{"compound": "RuSeTe", "space_group": "Pmn21", "method": "optB86b-vdW", "remark": "doubtful: it includes the strain energy of another functional's geometry", "heat of formation [eV/atom]": -0.33}
{"compound": "zinc-blende AlP", "space_group": "F-43m", "system": "(110) face, d_slab = 17.4 Å", "method": "PBE0@PBE", "computed VBM–CBM gap [eV]": 2.47, "experimental value": "bulk AlP (zinc blende, F-43m): band gap = 2.43 eV (298 K)"}
{"compound": "FeSi-type PtAl", "method": "DFT-PBEsol", "remark": "doubtful", "mean density of states in a window of roughly ±0.4 eV centred on EF [states/eV per atom]": 0.162}
{"compound": "GaAlO3", "space_group": "R3", "system": "Cl_O defect (site 2 of 2), sublattice concentration 1/24", "method": "DFT-PBE", "computed widest band gap in the vicinity of the Fermi level [eV]": 3.327, "computed occupied-unoccupied gap [eV]": 0.000, "experimental value": "GaAlO3 (alloy, R-3c): band gap = 6.45 eV (film, XPS energy-loss onset)"}